{"compound": "Cu3Pt", "space_group": "I4/mmm, #139", "method": "HSE06", "computed electronic band gap [eV]": 0.00, "expt.": "Cu3Pt (disordered fcc (A1), Fm-3m): band gap = 0 eV (metallic, no gap)"}
{"compound": "LiSbF6", "space_group": "Fm-3m, #225", "method": "PBE0", "computed electronic band gap [eV]": 8.25}
{"compound": "Li2H6PtO6", "space_group": "P-3, #147", "system": "ε_biax = -1.5% in the (0001) plane", "method": "rVV10", "computed electronic band gap [eV]": 2.47}
{"compound": "MgRhGa", "space_group": "P-62m, #189", "method": "HSE06", "computed electronic band gap [eV]": 0.00}
{"compound": "NbCoSi", "space_group": "P-62m, #189", "method": "HISS", "computed electronic band gap [eV]": 0.00}
{"compound": "KNa3H2O2Cl2", "space_group": "Pm, #6", "method": "LDA", "computed electronic band gap [eV]": 3.65}
{"compound": "VRu3", "space_group": "Pm-3m, #221", "method": "r²SCAN+SOC", "computed electronic band gap [eV]": 0.00}
{"compound": "RbYS2", "space_group": "R-3m, #166", "method": "GLLB-SC", "computed electronic band gap [eV]": 4.45, "expt.": "RbYS2 (R-3m): optical gap = 4.04 eV (at room temperature, from photoluminescence excitation spectra, on an Eu-doped single crystal)"}
{"compound": "Sc2ZnO4", "space_group": "R3m", "system": "at 8 GPa", "method": "r2SCAN", "computed electronic band gap [eV]": 3.19}
{"compound": "Be3Zn3S4Te2", "space_group": "P3m1, #156", "method": "HSE06", "computed electronic band gap [eV]": 2.35}
{"compound": "ordered Ba0.5Ca0.5Te", "space_group": "P4/mmm, #123", "method": "r2SCAN", "computed electronic band gap [eV]": 1.97}
{"compound": "MnAl2S2Se2", "space_group": "P1, #1", "method": "M08-HX", "computed electronic band gap [eV]": 5.51}
{"compound": "Cd8S6SeTe", "space_group": "R3m", "system": "-2% uniaxial strain along [0001]", "method": "LDA", "computed electronic band gap [eV]": 0.00}
{"compound": "Mg3CdZn2O6", "space_group": "P3m1, #156", "method": "HSE06", "computed electronic band gap [eV]": 1.96}
{"compound": "cristobalite-type BAsO4", "space_group": "I-4", "method": "HSE06", "computed electronic band gap [eV]": 6.83}
{"compound": "In2B2NSb3", "space_group": "P3m1", "method": "PBEsol", "computed electronic band gap [eV]": 0.00}